DFT results

AuZnP3 (No. 12) / PBEsol / mean density of states in a window of roughly ±0.4 eV centred on EF 0.263 states/eV per atom
NbWS3Te (P3m1), neutral W-on-Nb antisite, under +0.8% of biaxial strain in the (0001) plane (on the ordered crystal's own axes), 24-atom cell / PBE (remark: doubtful) / mean density of states in a window of roughly ±0.4 eV centred on EF 0.336 states/eV per atom
ordered Ta0.5Nb0.5 (No. 221) / PBE / mean density of states in a window of roughly ±0.4 eV centred on EF 1.367 states/eV per atom / G_VRH 49.90 GPa / VRH Young's modulus 137.2 GPa / mixing enthalpy (reference states: Nb and Ta, both in space group Im-3m) -2.304 meV/atom
1T-titanium disulfide, Ta substitutional on Ti (Ta_Ti), 1 in 9 / r2SCAN+D3(BJ) (remark: doubtful) / mean density of states in a window of roughly ±0.4 eV centred on EF 0.206 states/eV per atom
ordered Sn0.375Si0.625 (No. 156), P substitutional on Si (P_Si) (site 5 of 5), 20% P / LDA / mean density of states in a window of roughly ±0.4 eV centred on EF 0.240 states/eV per atom
ordered W0.75Mo0.25Si2 (No. 10), Al substitutional on Si (Al_Si) (site 4 of 4), 1 in 16 / r2SCAN+rVV10 (remark: doubtful) / mean density of states in a window of roughly ±0.4 eV centred on EF 0.166 states/eV per atom
L12 tantalum trialuminide, Fe substitutional on Al (Fe_Al), 1 in 24 / PBE / mean density of states in a window of roughly ±0.4 eV centred on EF 0.579 states/eV per atom / spin polarization near the Fermi level -4.27 % / total spin moment ms of the cell 0.803 Bohr magnetons / maximum local spin moment 1.125 Bohr magnetons
CrTi5ZrN7 (No. 107), Fe substitutional on Ti (Fe_Ti) (site 5 of 5), 10% Fe / PBEsol / mean density of states in a window of roughly ±0.4 eV centred on EF 0.462 states/eV per atom / spin polarization near the Fermi level -8.03 % / total spin moment ms of the cell 5.209 Bohr magnetons / maximum local spin moment 1.851 Bohr magnetons
B2 nickel monoaluminide (No. 221) / PBE / mean density of states in a window of roughly ±0.4 eV centred on EF 0.429 states/eV per atom
hexagonal close-packed nickel / r2SCAN / mean density of states in a window of roughly ±0.4 eV centred on EF 1.443 states/eV per atom / spin polarization near the Fermi level -80.14 % / maximum local spin moment 0.805 Bohr magnetons; vs measured: Ni (Fm-3m): ordered moment 0.6 μB (for Ni, reduced to saturation at 0 K)
TiTaCo6 (No. 123) / PBEsol / mean density of states in a window of roughly ±0.4 eV centred on EF 1.136 states/eV per atom
NbWS4, neutral S vacancy (V_S) (next to 2 Nb and 1 W) in a sheet, 36-atom cell / r2SCAN / mean density of states in a window of roughly ±0.4 eV centred on EF 0.416 states/eV per atom
beta-Ti3Au (Pm-3n), Hf substituting for Ti, 8.33% Hf / r2SCAN / mean density of states in a window of roughly ±0.4 eV centred on EF 0.988 states/eV per atom
ordered Hf0.5Zr0.5N (No. 187), C substitutional on N (C_N), 25% C / LDA / mean density of states in a window of roughly ±0.4 eV centred on EF 0.255 states/eV per atom
Hf3ZrMo8 (R3m), neutral Mo vacancy (site 2 of 4), 36-atom cell / PBEsol / mean density of states in a window of roughly ±0.4 eV centred on EF 0.725 states/eV per atom
LaPd2Sb2 (No. 129) / PBEsol / mean density of states in a window of roughly ±0.4 eV centred on EF 0.389 states/eV per atom
rock-salt TiN (Fm-3m), As substituting for N, 1 in 16 / PBE / mean density of states in a window of roughly ±0.4 eV centred on EF 0.421 states/eV per atom
IrPt3Si4 (No. 6), Mn substitutional on Ir (Mn_Ir), 1 in 4 / PBE / mean density of states in a window of roughly ±0.4 eV centred on EF 0.247 states/eV per atom / spin polarization near the Fermi level -4.49 % / total spin moment ms of the cell 1.018 Bohr magnetons / maximum local spin moment 1.065 Bohr magnetons
Pb2TiVO6 (P4/mmm), As substituting for O (site 1 of 5), 16.7% As / PBE / mean density of states in a window of roughly ±0.4 eV centred on EF 0.232 states/eV per atom
NbMo3S8 (P-6m2) / optB88-vdW / mean density of states in a window of roughly ±0.4 eV centred on EF 0.191 states/eV per atom
NbMo3C2N2 (No. 156), S substitutional on N (S_N) (next to 3 Mo and 3 Nb), under +1.2% of biaxial strain in the (0001) plane, 1 in 8 / rev-vdW-DF2 / mean density of states in a window of roughly ±0.4 eV centred on EF 0.303 states/eV per atom
Sn2Si4C3Ge3 (No. 8) / PBE / mean density of states in a window of roughly ±0.4 eV centred on EF 0.218 states/eV per atom
ZrTaC2 (P4/mmm), neutral Ta-on-Zr antisite, 32-atom cell / PBE / mean density of states in a window of roughly ±0.4 eV centred on EF 0.273 states/eV per atom
Mo3Al8 (No. 12), neutral Al vacancy (V_Al) (site 1 of 4), 33-atom cell / r2SCAN+D3(BJ)-ATM / mean density of states in a window of roughly ±0.4 eV centred on EF 0.324 states/eV per atom